Calculations on tetragonal H$_{4}$Li$_{2}$Pt (I4/mmm, #139) with MACE-MPA-0 (machine-learned potential) yield a mean atomic volume of 10.0 Å³ per atom.
With PBEsol, we obtain for orthorhombic AlGa$_{2}$InSb$_{4}$ (Pmm2, #25) (at 2 gigapascals) a mean atomic volume of 29.0 Å³ per atom.
With SevenNet-0 (machine-learned potential), we obtain for hexagonal vanadium disilicide a mean atomic volume of 12.8 Å³ per atom. When it is measured, the volume is 12.82 Å³/atom (diffraction).
With PBE+D3(BJ), we obtain for rhombohedral ordered In$_{0.8}$Ga$_{0.2}$Bi (R3m, #160) ((0001) in-plane biaxial strain of +2.25%) a mean atomic volume of 38.7 Å³ per atom.
With rigid-ion Morse (force field), we obtain for clinoenstatite (magnesium metasilicate) (P2$_{1}$/c, #14) a mean atomic volume of 10.7 Å³ per atom. In the lab, it shows a volume of 10.46 Å³/atom (diffraction).
Calculations on SnSi7 (P3m1) (+1% biaxial strain in the (0001) plane) with GFN1-xTB (tight binding) yield a mean atomic volume of 23.4 Å³ per atom.
Calculations on monoclinic AlGa$_{2}$InN$_{3}$P (Pm, #6) ((001) in-plane biaxial strain of -1%) with SevenNet-0 (machine-learned potential) yield a mean atomic volume of 14.4 Å³ per atom.
With SCAN, we obtain for SiC3 (P-4m2) a mean atomic volume of 7.9 Å³ per atom.
With LDA, we obtain for SnPb5C4Ge2 (P3m1) a mean atomic volume of 20.2 Å³ per atom.
Calculations on wurtzite boron monoarsenide with GFN1-xTB (tight binding) yield a mean atomic volume of 13.1 Å³ per atom. As measured, BAs (F-43m) has a volume of 13.63 Å³/atom (diffraction).
Calculations on monoclinic Si$_{6}$TiWZr (P2, #3) ((001) in-plane biaxial strain of -1.5%) with PBEsol yield a mean atomic volume of 14.0 Å³ per atom.
With LDA, we obtain for orthorhombic BaHfO$_{6}$SrZr (Pmmm, #47) a mean atomic volume of 13.9 Å³ per atom.
Calculations on Li2ZrWO6 (R3) with r2SCAN yield a mean atomic volume of 10.7 Å³ per atom.
With PBE, we obtain for cubic Ta (elemental tantalum) (Fm$\bar{3}$m, #225) a mean atomic volume of 18.8 Å³ per atom. Measurements on Ta (P-421m) find a volume of 18.41 Å³/atom (diffraction).
Calculations on orthorhombic ordered Ge$_{0.875}$Si$_{0.125}$ (Cmm2, #35) ((001) in-plane biaxial strain of +2%) with r2SCAN yield a mean atomic volume of 23.1 Å³ per atom.
Calculations on orthorhombic ordered Zr$_{0.5}$Hf$_{0.5}$O$_{2}$ (Pmmn, #59) with LDA yield a mean atomic volume of 10.7 Å³ per atom.
With PBEsol+D3(BJ), we obtain for CuAl (P4/mmm) a mean atomic volume of 12.5 Å³ per atom. Experimentally, CuAl (C2/m) has a volume of 14.03 Å³/atom (diffraction).
Calculations on orthorhombic ordered Cd$_{0.5}$Zn$_{0.5}$O (Cmmm, #65) with r2SCAN yield a mean atomic volume of 14.7 Å³ per atom.
Calculations on LaYO3 (P3m1) (-2.4% biaxial strain in the (0001) plane) with rev-vdW-DF2 yield a mean atomic volume of 14.6 Å³ per atom.
Calculations on orthorhombic CCo$_{2}$OPb (Fmmm, #69) with PET-OMat-S (machine-learned potential) (remark: doubtful: it relaxed to a cell whose proportions differ from the given one's by over 8%) yield a mean atomic volume of 15.7 Å³ per atom.
Calculations on Zr2TiGeO8 (Cm) (+1% biaxial strain in the (100) plane) with r2SCAN yield a mean atomic volume of 13.3 Å³ per atom.
With PBE, we obtain for trigonal CNbW (P3m1, #156) a mean atomic volume of 13.3 Å³ per atom.
Calculations on trigonal AlAs$_{2}$B$_{3}$N$_{2}$ (P3m1, #156) with PBE yield a mean atomic volume of 11.5 Å³ per atom.
With rev-vdW-DF2, we obtain for MoSTe (R3m) (+2.4% biaxial strain in the (0001) plane) a mean atomic volume of 22.5 Å³ per atom.